DFT results

Calculations on a Sb-on-Te substitution (next to 4 Mg) in magnesium cadmium mercury telluride MgCdHgTe3 [No. 156] (1 out of 24) with DFT (PBEsol) yield a lattice constant a of 4.571 Å, a c of 22.57 Å, an avg. dopant–NN distance (4 neighbors) of 2.756 Å and a relative change in mean atomic volume of -0.036 %.
Calculations on an Al-on-Ga substitution in θ-CuGa2 (doped with 12.5% aluminum) with DFT (PBEsol) yield a lattice constant a of 2.803 Å, a c of 5.745 Å, an avg. dopant–NN distance (9 neighbors) of 2.658 Å and a relative change in mean atomic volume of -0.057 %.
Calculations on a Zn-on-In substitution in indium gallium aluminum oxide InGa2AlO6 [No. 146] (1 out of 4) with DFT (PBEsol) yield a lattice constant a of 5.047 Å, a c of 13.55 Å, an avg. dopant–NN distance (6 neighbors) of 2.126 Å and a relative change in mean atomic volume of -1.078 %.
Calculations on a Sb-on-Si substitution (next to 2 Ge, 3 Si and 5 W) in W3Ge2Si4 [No. 12] (1 out of 12) with DFT (PBE) yield a lattice constant a of 8.728 Å, a b of 3.294 Å, a c of 9.897 Å, an avg. dopant–NN distance (10 neighbors) of 2.758 Å and a relative change in mean atomic volume of 2.700 %.
Calculations on the barium strontium niobium oxide BaSrNb2O6 [No. 123] with DFT (PBE) yield a lattice constant a of 5.789 Å and a c of 4.084 Å.
Calculations on the Ru-Ir compound RuIr [No. 166] with r2SCAN meta-GGA yield a lattice constant a of 2.700 Å and a c of 13.24 Å.
Calculations on a Br-on-Se substitution (site 1 of 2) in Mg2SSe [No. 156] (1 out of 8) with DFT (PBE) yield a lattice constant a of 4.155 Å, a c of 13.59 Å, an avg. dopant–NN distance (4 neighbors) of 2.777 Å and a relative change in mean atomic volume of 1.886 %.
With DFT (PBE), we obtain for LiPt [P-6m2] a lattice constant a of 2.754 Å, a c of 4.239 Å, a ρ of 12.05 g/cc, a nearest-neighbor distance averaged over all atoms of 2.649 Å and a minimum nearest-neighbour distance of 2.649 Å. In the lab, it shows a = 2.728, c = 4.226 Å (diffraction).
With PBE+D3(BJ), we obtain for Pt2SSe2Te [Pm] a lattice constant a of 4.873 Å, a b of 3.789 Å and a c of 6.576 Å.
With DFT (PBEsol), we obtain for Ga substituting for Si (10-fold site) in Ta5Si3 [Fmmm] (1 in 12) a lattice constant a of 9.211 Å, a b of 9.219 Å, a c of 11.82 Å, an avg. dopant–NN distance (10 neighbors) of 2.779 Å and a relative change in mean atomic volume of 0.427 %.
Calculations on the indium gallium arsenide InGaAs2 [No. 1] with r2SCAN meta-GGA yield a lattice constant a of 4.158 Å, a b of 7.232 Å and a c of 10.99 Å.
With DFT (PBEsol), we obtain for Ga3PAs2 [P3m1] a lattice constant a of 3.949 Å and a c of 9.672 Å.
With r2SCAN meta-GGA, we obtain for a C-on-N substitution (next to 6 In) in yttrium indium nitride YIn3N4 [No. 221] (doped with 12.5% carbon) a lattice constant a of 4.751 Å, an avg. dopant–NN distance (6 neighbors) of 2.369 Å and a relative change in mean atomic volume of 1.224 %.
Calculations on a Li-on-Cd substitution in cadmium tantalum oxide Cd2Ta2O7 [No. 227] (1 out of 8) with DFT (PBEsol) yield a lattice constant a of 10.42 Å, an avg. dopant–NN distance (2 neighbors) of 2.022 Å and a relative change in mean atomic volume of 0.632 %.
Calculations on LuF3 [P-3m1] (under +1.2% of biaxial strain in the (0001) plane) with DFT (PBE) yield a lattice constant a of 3.919 Å and a c of 4.245 Å.
With DFT (PBE), we obtain for a Si-on-Ga substitution in Li2GaPTe [No. 123] (doped with 25% silicon) a lattice constant a of 3.618 Å, a c of 7.746 Å, an avg. dopant–NN distance (4 neighbors) of 2.413 Å and a relative change in mean atomic volume of -0.939 %.
With DFT (PBEsol), we obtain for rock-salt CaSe [Fm-3m] a lattice constant a of 5.876 Å, a ρ of 3.898 g/cc, a nearest-neighbor distance averaged over all atoms of 2.938 Å and an average distance from Se to its 6 nearest neighbors of 2.938 Å. In the lab, CaSe (Fm-3m) shows a = 5.916 Å (X-ray diffraction) and a density of 3.8 g/cm³.
With DFT (PBE), we obtain for an Ag-on-Mn substitution in potassium manganese telluride K2MnTe2 [No. 15] (1 out of 6) a lattice constant a of 10.25 Å, a b of 14.32 Å, a c of 7.012 Å, an avg. dopant–NN distance (4 neighbors) of 2.873 Å and a relative change in mean atomic volume of -0.329 %.
With DFT (PBE), we obtain for Ba2LaCu3O7 [Pmmm] a lattice constant a of 3.911 Å, a b of 3.969 Å and a c of 11.92 Å. Experiment gives it a = 3.897, b = 3.934, c = 11.791 Å (X-ray powder diffraction, on the paper's own axes).
Calculations on Rb2TeCl6 [Fm-3m] with DFT-LDA yield a lattice constant a of 9.887 Å, a ρ of 3.514 g/cc, a nearest-neighbor distance averaged over all atoms of 2.738 Å and a mean shortest distance from Cl to any other atom of 2.521 Å. As measured, it has a = 10.25 Å (K2PtCl6 type (J1_1)) and a density of 3.16 g/cm³.
With r2SCAN meta-GGA, we obtain for LaBC [No. 107] a lattice constant a of 4.066 Å, a c of 6.899 Å, a ρ of 4.709 g/cc, a nearest-neighbor distance averaged over all atoms of 1.801 Å and a minimum nearest-neighbour distance of 1.384 Å.
Calculations on the Ag-Cu-Al compound Ag4Cu3Al [No. 25] with DFT (PBEsol) yield a lattice constant a of 2.827 Å, a b of 8.770 Å and a c of 4.685 Å.
With r2SCAN meta-GGA, we obtain for a Sr-on-Rb substitution in cubic RbMgF3 (doped with 25% strontium) a lattice constant a of 4.108 Å, an avg. dopant–NN distance (12 neighbors) of 2.790 Å and a relative change in mean atomic volume of 3.572 %.
Calculations on TaMnAl10 [P312] with DFT (PBEsol) yield a lattice constant a of 4.875 Å and a c of 8.777 Å.